Simulation summary

formula & symmetry & system & theory & remark & calculated energy band gap [eV] & experimental value \\
\hline
AlBN2 & C2/m & - & r2SCAN+rVV10 & - & 3.42 & - \\
ordered Ge$_{0.5}$Si$_{0.5}$O$_{2}$ & I$\bar{4}$ & (110) plane strained biaxially by -1.5% & PBE & - & 4.51 & - \\
cubic strontium titanate & Pm$\bar{3}$m & initial space group: Pm-3m & PBE & - & 1.76 & band gap 3.2 eV (cubic perovskite) \\
NiFe$_{3}$O$_{4}$ & Pmmm & (001) plane strained biaxially by +1% & LDA & - & 0.00 & - \\
lanthanum scandate & P6$_{3}$/mmc & +3% [0001] uniaxial strain & revPBE & - & 3.36 & unstrained LaScO3 (Pnma): band gap 6.0 eV (onset of optical conductivity) \\
ordered W$_{0.25}$Mo$_{0.75}$S$_{2}$ & Imm2 & strained +1.8% in shear between [100] and [001] & GFN1-xTB (tight binding) & doubtful: it relaxed to a cell whose proportions differ from the given one's by over 8% & 1.03 & - \\
hexagonal cesium magnesium chloride & - & (0001) plane strained biaxially by +0.5% & PBE0@PBE & - & 7.18 & unstrained CsMgCl3 (P63/mmc): band gap 8.5 eV \\
TiTaRuAg & F-43m & at 2 GPa & PBE & - & 0.00 & - \\
delta-AuSn & P63/mmc & at 1 GPa & PBE & - & 0.00 & AuSn (B8_1, P63/mmc) at ambient pressure: band gap 0 eV (a metal, no gap) \\
rhombohedral germanium telluride & - & (0001) plane strained biaxially by +1.5% & r2SCAN+SOC & - & 0.65 & unstrained GeTe (R3m): optical gap 0.8 eV (crystalline, approximate absorption edge, probably Burstein-shifted above the true gap) \\
ordered In$_{0.8}$Al$_{0.2}$P & R3m & - & HSEsol & - & 1.48 & In0.8Al0.2P (P63mc): band gap 1.8 eV (nanostructure, 300 K, broad cathodoluminescence peak assigned to the shell) \\
LaYAl2O6 & R32 & +2.4% uniaxial strain along [0001], other dimensions held & PBEsol & - & 4.53 & - \\
NiKP$_{3}$O$_{9}$ & R3 & (11$\bar{2}$0) plane strained biaxially by -0.75% & PBE & - & 1.82 & - \\
Al$_{2}$RbKGe$_{2}$O$_{8}$ & P3 & (0001) plane strained biaxially by +2% & r2SCAN & - & 4.32 & - \\
Al$_{2}$InNP$_{2}$ & I$\bar{4}$m2 & - & PBE & - & 0.27 & - \\
CuRbO & I4/mmm & - & PBE+D3(BJ) & - & 1.21 & - \\
YSc2Al2N5 & I4mm & - & revTPSS & - & 0.40 & - \\
WGe2SiO8 & C2 & - & HSE06@PBE & - & 2.74 & - \\
ordered AlSb$_{0.25}$P$_{0.75}$ & P$\bar{4}$3m & - & HSE06 & - & 1.20 & - \\
AuSi2N3 & Cmc21 & +2.4% biaxial strain in the (100) plane, other dimensions held & HSE06@PBE & - & 2.68 & - \\
NaCl-type holmium bismuthide & - & - & PBEsol & - & 0.00 & band gap 0 eV (metallic, no gap) \\
CdZnBe$_{2}$O$_{4}$ & Pm & -0.5% [100] uniaxial strain & HSE06@PBE & - & 3.04 & - \\
Hf$_{2}$CaSrO$_{6}$ & P4/mmm & pressurized to 8 GPa & HSE06@PBE & - & 5.68 & - \\
vacancy-ordered double perovskite Rb2SnBr6 & Fm-3m & +1% biaxial strain in the (110) plane, other dimensions held & GLLB-SC & - & 2.91 & - \\